Crystal & Space group & System & Functional & Remark & Result & experiment \\
\hline
PdCuSn4 & P4/mmm & - & HSE & - & formation energy from the elements -0.20 eV/atom & - \\
B6NP4As & P3m1 & at p = 5 GPa & r²SCAN0 & - & calculated smallest direct gap 1.942 eV & - \\
Pd3Co3Fe & Imm2 & - & PBEsol+DMFT & - & maximum dynamically screened moment of a d shell in the paramagnetic state 2.594 μB; largest equal-time local magnetic moment of any d shell 2.815 μB & - \\
ZnPd2Y & Pmma & - & LAK & - & D(E) averaged from about 0.2 eV below to about 0.2 eV above E_F 0.460 states/eV per atom & - \\
ordered In0.5Ga0.5P & Pmm2 & - & GGA-PBEsol & - & D(E) averaged from about 0.2 eV below to about 0.2 eV above E_F 0.356 states/eV per atom; average Fermi velocity 10.21 10⁵ m/s & - \\
β-TaLi3O4 & - & -2% axial strain in the [100] direction & HSE & - & a 8.324 angstrom; cell length b 8.555 angstrom; lattice constant c 9.298 angstrom; mass per unit volume 5.957 g/cm³; mean nearest-neighbor separation 1.970 angstrom; shortest Li–neighbor distance in the first coordination shell 2.020 angstrom & TaLi3O4 (C2/c): a = 8.508, b = 8.516, c = 9.338 Å (diffraction, on the paper's own axes) \\
MgCoTi2 & F-43m & - & LDA & doubtful: it includes the strain energy of another functional's geometry & formation energy from the elements 0.15 eV/atom & - \\
orpiment (As2S3) & - & (010) in-plane biaxial strain of -2% & r²SCAN+D3(BJ) & - & distance from S to its farthest first-shell neighbor 2.288 angstrom; strain along the (010) plane normal 1.046 % & - \\
Ag2GeSSe2 & Cmc2_1 & (001) in-plane biaxial strain of +1.2% & MS0 & - & calculated electronic band gap 0.49 eV & - \\
ordered InTe0.5Se0.5 & Fmmm & (010) in-plane biaxial strain of -2.25% & mBJ & doubtful: the gap is so narrow that the bands may be crossed or inverted & calculated electronic band gap 0.13 eV & - \\
PdCoLaSb2 & P4/nmm & - & HSE & doubtful: it includes the strain energy of another functional's geometry & formation energy from the elements -0.84 eV/atom & - \\
Al2TeS4 & C2/m & +4.5% [010]/[100] shear strain & DSH & - & calculated electronic band gap 2.91 eV & - \\
CaCsSbCl6 & P312 & - & TASK & - & calculated smallest direct gap 4.655 eV & - \\
Sn4CuLiNbHf & Pmm2 & - & r²SCAN-L & - & calculated electronic band gap 0.00 eV & - \\
B2 W0.5Mo0.5 & - & (001) in-plane biaxial strain of +1% & LDA & - & D(E) averaged from about 0.2 eV below to about 0.2 eV above E_F 0.532 states/eV per atom; average Fermi velocity 6.444 10⁵ m/s; strain-induced change in total energy 4.664 meV atom⁻¹; direction-averaged in-plane stress σ_ip (positive for tension) 5.820 GPa & - \\
CuPtCo3 & R3m & - & GGA-PBEsol & - & calculated electronic band gap 0.00 eV & - \\
CuBiBaS3 & Cmcm & - & GGA-PBEsol & doubtful & conduction-band effective mass 0.39 m0 & - \\
Zr3HfSe6Te2 & P3m1 & at p = 3 GPa & r²SCAN+D3(BJ) & - & D(E) averaged from about 0.4 eV below to about 0.4 eV above E_F 0.194 states/eV per atom & - \\
HfPd2In & P4/mmm & - & HSE & - & compression modulus 124 GPa & - \\
K2CeF6 & P-62m & - & r²SCAN & - & mean atomic volume 15.2 Å³/atom & - \\
Zn3LiKO4 & Cm & (001) in-plane biaxial strain of +1% & PET-MAD-S 1.6 (machine-learned potential) & - & strain-induced change in total energy 0.999 meV atom⁻¹; direction-averaged in-plane stress σ_ip (positive for tension) 1.294 GPa & - \\
C16H4Cl4N4 & P-1 & at 0.5 GPa & DD-PBE0 & - & calculated smallest direct gap 2.945 eV & - \\
CuInBr4 & C2/m & - & HSE & doubtful: the differences between the cells may be largely numerical noise or rounding & calculated electronic band gap 1.01 eV & - \\
Hg2Mg2S3Se & R-3m & - & GGA-PBEsol & - & formation energy from the elements -0.73 eV/atom & - \\
Ca4Au2S & P21/m & - & r²SCAN & - & mean atomic volume 29.4 Å³/atom & - \\
SnAgZr6 & Pm-3 & - & AM05 & - & mean atomic volume 21.1 Å³/atom & - \\
Ga2MgGeO6 & R-3 & - & HSE & - & mean atomic volume 10.4 Å³/atom & - \\
GdCr2Ge2 & I4/mmm & - & r²SCAN & - & net magnetization 1.42 μB per atom & - \\
Mo2Ta4C3 & P3m1 & - & r²SCAN+rVV10 & - & mean atomic volume 13.3 Å³/atom & - \\
C5H3BrN2Se2 & P1 & at p = 4 GPa & PET-MAD-S 1.6+D3(BJ) (machine-learned potential) & - & mean atomic volume 12.3 Å³/atom & - \\
Ba3Sr2CaPd3Ag3 & C2 & +1% biaxial strain in the (100) plane & MACE-MPA-0 (machine-learned potential) & - & strain-induced change in total energy 1.037 meV atom⁻¹; direction-averaged in-plane stress σ_ip (positive for tension) 0.516 GPa & - \\
Ta2CaO6 & P4/mmm & - & GGA-PBEsol & doubtful & reciprocal of the direction-averaged inverse hole effective mass 1.452 m0 & - \\